Simulation summary

HSE06 predicts that a (100)-oriented surface of low cristobalite (silicon(IV) oxide) (10.2 Å thick layer) has a computed smallest direct gap of 3.804 eV. As measured, bulk SiO2 (P42/mnm) has an optical gap of 8.75 eV (single crystal, 290 K, optical absorption threshold).
PBEsol gives the (11-20) surface of Ta2CN (space group P3m1) (9.7 Å film) a surface energy of 1.79 J/m².
HSE06@PBE gives a 2D sheet of CdI2-type stannic selenide (2 monolayers) an electron affinity of 5.10 eV. As measured, SnSe2 (P-3m1) has an electron affinity of 5.18 eV (n-type).
PBE predicts that the point defect Cu$_\text{Ni}$ in Co$_3$Ni$_2$Si$_{10}$ (space group P-1) (on 1 of 4 sublattice sites) has a substitution energy of 1.58 eV.